{"compound": "CaTiO2Te", "space_group": "P4/mmm", "method": "GGA-PBE", "computed band gap [eV]": 0.67}
{"compound": "SnHfS4", "space_group": "P3m1, no. 156", "method": "GGA-PBE", "average electron effective mass [m0]": 0.55}
{"compound": "Sn2VS6", "space_group": "P-3m1, no. 164", "system": "+1.5% uniaxial strain along [0001]", "method": "rev-vdW-DF2", "mean transverse normal strain [%]": -0.140}
{"compound": "Al2Ga6SbAs7", "space_group": "P3m1, no. 156", "method": "MACE-MPA-0 (machine-learned potential)", "elastic constant C44 [GPa]": 25.62, "isotropic Poisson ratio (VRH)": 0.299, "Vickers hardness (empirical model) [GPa]": 4.639, "longitudinal wave velocity of the polycrystalline aggregate [km s⁻¹]": 4.736, "S-wave velocity of the polycrystalline material [km s⁻¹]": 2.537, "Debye temperature (elastic) [K]": 291.2}
{"compound": "NaPd3", "space_group": "I4/mmm", "system": "+1% biaxial strain in the (001) plane", "method": "DFT-LDA", "computed band gap [eV]": 0.00}
{"compound": "NiPt2Pd", "space_group": "Pmmm, no. 47", "system": "-1.2% uniaxial strain along [010]", "method": "PET-OMat-S (machine-learned potential)", "volume per atom [Å³ per atom]": 14.4}
{"compound": "ordered Hf0.75Ti0.25S2", "space_group": "P2/m, no. 10", "system": "on the lattice of Hf3ZrS8", "method": "PBE+D3(BJ)", "directional harmonic mean hole mass ⟨1/mh*⟩⁻¹ [m0]": 0.691}
{"compound": "spinel cadmium gallate", "space_group": "Fd-3m, no. 227", "method": "MACE-MPA-0 (machine-learned potential)", "minimum optical phonon frequency ω_min at the Γ point (imaginary modes negative) [cm-1]": 122.0}
{"compound": "NiMn6Y3C2", "space_group": "P63/mmc, no. 194", "method": "GGA-PBE", "largest single-site spin moment (m_max) [Bohr magnetons]": 2.130}
{"compound": "Cu2InScO4", "space_group": "P-3m1", "method": "MACE-MPA-0 (machine-learned potential)", "minimum optical phonon frequency ω_min at the Γ point (imaginary modes negative) [cm-1]": 36.14}
{"compound": "YGe2SbSe5", "space_group": "P3m1, no. 156", "method": "rev-vdW-DF2", "ρ_calc [g/cm^3]": 5.491, "mean nearest-neighbour (NN) spacing [angstrom]": 2.792, "a-axis lattice constant [angstrom]": 4.038, "c [angstrom]": 16.07, "mean distance between the yttrium site and the 6 closest atoms [angstrom]": 2.860}
{"compound": "Hg3FeO3F3", "space_group": "P1", "method": "r²SCAN", "magnetic moment per atom [μ_B/atom]": 0.00}
{"compound": "IrTaSi2", "space_group": "Pmn21, no. 31", "method": "GGA-PBE", "near-Fermi-level density of states (DOS, window half-width ≈ 0.2 eV) [states/eV per atom]": 0.400}
{"compound": "ZrHfCN", "space_group": "R3m, no. 160", "method": "PET-OMAD-S (machine-learned potential)", "heat of formation [eV atom⁻¹]": -1.54}
{"compound": "D022 titanium trialuminide", "space_group": "I4/mmm, no. 139", "system": "-2.4% uniaxial strain along [110]", "method": "PET-OMat-S (machine-learned potential)", "remark": "without LO-TO splitting", "highest-frequency Γ mode without LO–TO splitting [cm-1]": 379}
{"compound": "NbTiN2", "space_group": "R-3m, no. 166", "method": "DFT-LDA", "remark": "doubtful: it includes the strain energy of another functional's geometry", "relative energy E_rel (reference: Pmm2 structure) [meV/atom]": -127.7}
{"compound": "PbSi7", "space_group": "Pm, no. 6", "method": "revTPSS", "computed band gap [eV]": 0.00}
{"compound": "ordered Pd2Ge0.75Si0.25", "space_group": "P-6m2, no. 187", "method": "r²SCAN", "ρ_calc [g/cm^3]": 10.24, "mean nearest-neighbour (NN) spacing [angstrom]": 2.553, "a-axis lattice constant [angstrom]": 4.233, "c [angstrom]": 11.47, "average Pd-site bond length (first coordination sphere) [angstrom]": 2.795}
{"compound": "rock-salt lead selenide", "method": "DFT-LDA", "volume per atom [Å³ per atom]": 27.4, "experiment": "volume 28.45 Å³/atom (120 K, diffraction)"}
{"compound": "zirconium nitride", "space_group": "P63/mmc, no. 194", "system": "-1.5% biaxial strain in the (0001) plane", "method": "GGA-PBE", "(0001) out-of-plane strain [%]": 0.748}
{"compound": "Ru4GeSi3", "space_group": "R3", "method": "PET-OMat-S (machine-learned potential)", "bulk elastic modulus [GPa]": 187}
{"compound": "scandium(III) selenide", "space_group": "R-3m, no. 166", "method": "PBE+D3(BJ)", "computed minimum direct energy gap [eV]": 1.716, "experiment": "Sc2Se3 (Fddd): band gap 2.13 eV"}
{"compound": "TiZrCa2O6", "space_group": "Pmm2, no. 25", "method": "r²SCAN", "remark": "doubtful", "directional harmonic mean hole mass ⟨1/mh*⟩⁻¹ [m0]": 1.721}
{"compound": "Co3Fe", "space_group": "Pmm2, no. 25", "system": "-2% biaxial strain in the (010) plane", "method": "optB86b-vdW", "computed band gap [eV]": 0.00}